Task: estimate the HSE03 result for TiPtZn (Cmcm).
Answer: lowest q = 0 optical phonon frequency ν_opt (minus sign if imaginary) 65.18 cm⁻¹

Task: estimate the DFT-PBEsol result for WGe2 (I4/mmm) (-1% uniaxial strain along [110]).
Answer: lowest q = 0 optical phonon frequency ν_opt (minus sign if imaginary) 169.5 cm⁻¹

Task: estimate the DFT-PBEsol result for Br6Cs2MnSr (P-3m1, #164).
Answer: lowest q = 0 optical phonon frequency ν_opt (minus sign if imaginary) 20.24 cm⁻¹

Q: What does DFT-PBEsol give for Sr2ZnPAs (Cmc21)?
A: The lowest q = 0 optical phonon frequency ν_opt (minus sign if imaginary) is 76.36 cm⁻¹, the average κ_L at 300 K is 1.912 W/(m K) and the κ_l,avg (300 K, no isotope scattering) is 1.923 W/(m K).

Q: What does HISS give for AuCu4 (I4/m, #87)?
A: The lowest q = 0 optical phonon frequency ν_opt (minus sign if imaginary) is 113.6 cm⁻¹.

Task: estimate the DFT (LDA) result for CdI2-type nickel(IV) oxide.
Answer: lowest q = 0 optical phonon frequency ν_opt (minus sign if imaginary) 514.0 cm⁻¹

Q: What does hybrid DFT (HSE06) give for Ca2GaNbO6 (I4/m, #87)?
A: The lowest q = 0 optical phonon frequency ν_opt (minus sign if imaginary) is -126.9 cm⁻¹.

Q: What does DFT (r2SCAN) give for w-indium mononitride?
A: The lowest q = 0 optical phonon frequency ν_opt (minus sign if imaginary) is 87.01 cm⁻¹.

Task: estimate the DFT (r2SCAN) result for BiFO2Pb (P21/m, #11) (+1.5% uniaxial strain along [001]).
Answer: lowest q = 0 optical phonon frequency ν_opt (minus sign if imaginary) 46.73 cm⁻¹, one-third of the trace of the high-frequency dielectric tensor 4.607 and orientationally averaged refractive index in the long-wavelength limit 2.146

Task: estimate the PET-OMAD-S (machine-learned potential) result for lithium tetraselenophosphate (P-43m, #215).
Answer: lowest q = 0 optical phonon frequency ν_opt (minus sign if imaginary) 36.35 cm⁻¹

Task: estimate the DFT-PBEsol result for dihafnium sulfide (P63/mmc, #194) (+2.4% biaxial strain in the (10-10) plane, other dimensions held).
Answer: lowest q = 0 optical phonon frequency ν_opt (minus sign if imaginary) 70.61 cm⁻¹

Q: What does DFT (r2SCAN) give for Mo2Nb5V (C2, #5) (-4.5% uniaxial strain along [100])?
A: The lowest q = 0 optical phonon frequency ν_opt (minus sign if imaginary) is 150.7 cm⁻¹.

Task: estimate the DFT-PBEsol result for zinc-blende ZnTe (-1% biaxial strain in the (001) plane).
Answer: lowest q = 0 optical phonon frequency ν_opt (minus sign if imaginary) 183.5 cm⁻¹, average κ_L at 300 K 22.21 W/(m K), in-plane (⊥ c) lattice thermal conductivity at 300 K 22.10 W/(m K), κ_L,c(300 K) 22.45 W/(m K) and κ_l,avg (300 K, no isotope scattering) 23.46 W/(m K)
Experimentally, unstrained ZnTe (F-43m) has a thermal conductivity of 18 W/(m K) (300 K) and a thermal conductivity of 0.18 W/(cm K), or 18 W/(m K) (300 K, lattice part). Experimentally, unstrained ZnTe (cubic, F-43m) has a thermal conductivity of 0.18 W/(cm K) (300 K).

Q: What does hybrid DFT (HSE06) give for MgCd3S2Se2 (R3m) (-1% biaxial strain in the (0001) plane)?
A: The lowest q = 0 optical phonon frequency ν_opt (minus sign if imaginary) is 52.14 cm⁻¹.

Q: What does DFT (r2SCAN) give for F14NbSr2Ta (Pm, #6) (-1.5% biaxial strain in the (001) plane)?
A: The lowest q = 0 optical phonon frequency ν_opt (minus sign if imaginary) is 37.36 cm⁻¹, the one-third of the trace of the high-frequency dielectric tensor is 2.455 and the orientationally averaged refractive index in the long-wavelength limit is 1.567.

Task: estimate the DFT (LDA) result for BPbTi3 (Pm-3m, #221) (on the lattice of Ti3GaB).
Answer: lowest q = 0 optical phonon frequency ν_opt (minus sign if imaginary) 150.8 cm⁻¹

Q: What does PET-OMat-S (machine-learned potential) give for CoGeSn (F-43m, #216)?
A: The lowest q = 0 optical phonon frequency ν_opt (minus sign if imaginary) is 152.6 cm⁻¹.

Task: estimate the hybrid DFT (HSE06) result for 4H-gold (P63/mmc, #194).
Answer: lowest q = 0 optical phonon frequency ν_opt (minus sign if imaginary) 30.21 cm⁻¹

Task: estimate the rigid-ion Morse (force field) result for dicalcium stannate (Pbam, #55) (+3% biaxial strain in the (001) plane, other dimensions held).
Answer: lowest q = 0 optical phonon frequency ν_opt (minus sign if imaginary) 55.01 cm⁻¹

Q: What does DFT-PBEsol give for As2Fe3 (P-3m1, #164) (on the lattice of Ru3As2) (remark: doubtful)?
A: The lowest q = 0 optical phonon frequency ν_opt (minus sign if imaginary) is 88.25 cm⁻¹.

Q: What does DFT (r2SCAN) give for Nb2O8Pb3 (R-3m, #166)?
A: The lowest q = 0 optical phonon frequency ν_opt (minus sign if imaginary) is -42.78 cm⁻¹.

Q: What does DFT (r2SCAN) give for Pd5Ti3 (P4/mmm, #123)?
A: The lowest q = 0 optical phonon frequency ν_opt (minus sign if imaginary) is 63.65 cm⁻¹.

Q: What does r²SCAN+D3(BJ) give for Al2BrIS2 (Cm, #8) (+1.2% shear strain between [010] and [100])?
A: The lowest q = 0 optical phonon frequency ν_opt (minus sign if imaginary) is 38.90 cm⁻¹.

Q: What does DFT-PBEsol give for sodium sulfhydrate (I4/m, #87)?
A: The lowest q = 0 optical phonon frequency ν_opt (minus sign if imaginary) is 38.44 cm⁻¹, the one-third of the trace of the high-frequency dielectric tensor is 3.796, the orientationally averaged refractive index in the long-wavelength limit is 1.948 and the extraordinary minus ordinary refractive index is -0.145.